How well do first-principles methods describe AgCrSe2 (R3m)?

Mean speed of sound. Calculations give 2.27 km/s with r²SCAN. Experiment gives 2.003 km/s (295 K, Debye average of pulse-echo speeds of sound).

Lattice constant a. Calculations give 3.683 Å with GGA-PBEsol, 3.728 Å with r²SCAN and 3.755 Å with GGA-PBE. Experiment gives 3.69 Å (4 K, diffraction), 3.681 Å (300 K, diffraction), 3.68 Å (powder X-ray diffraction) and 3.68 Å (hexagonal delafossite-type, polar R3m).

Volume. Calculations give 20.83 Å³/atom with r²SCAN+rVV10, 21.57 Å³/atom with SevenNet-l3i5 (machine-learned potential), 21.19 Å³/atom with r²SCAN, 21.57 Å³/atom with PET-OMat-S (machine-learned potential), 19.74 Å³/atom with DFT-LDA, 21.42 Å³/atom with CHGNet 0.3.0 (machine-learned potential), 21.43 Å³/atom with GGA-PBE, 22.09 Å³/atom with PBE+U, 20.24 Å³/atom with GGA-PBEsol and 21.18 Å³/atom with r²SCANh. Measurements give 20.74 Å³/atom (300 K, diffraction) and 20.66 Å³/atom (4 K, diffraction).

Net moment. Calculations give 0 μB/atom with r²SCAN, 0.75 μB/atom with DFT-LDA, 0.75 μB/atom with GGA-PBE, 0.75 μB/atom with PBE0, 0 μB/atom with r²SCANh, 0.75 μB/atom with PBE+U, 0.75 μB/atom with GGA-PBEsol, 0.75 μB/atom with PBE+rVV10L+U and 0 μB/atom with r²SCAN+rVV10. In the lab it is 0.7 μB (saturation moment per atom, hexagonal delafossite-type, polar R3m, single crystal, in a saturating field, pulsed-field magnetization).

Debye temperature. Calculations give 246 K with r²SCAN and 244 K with r²SCAN, from the elastic constants. In the lab it is 172 K (polycrystal, from elastic constants, from pulse-echo speeds of sound at room temperature).

Highest zone-center phonon (calculated without LO-TO splitting). Calculations give 201.2 cm⁻¹ with CHGNet 0.3.0 (machine-learned potential), 266 cm⁻¹ with r²SCAN, 258.5 cm⁻¹ with PET-OMat-S (machine-learned potential), 264.4 cm⁻¹ with GGA-PBE and 282.4 cm⁻¹ with DFT-LDA. Experiment gives 263.7 cm⁻¹ (single crystal, in the basal plane, 14 K, infrared reflectivity).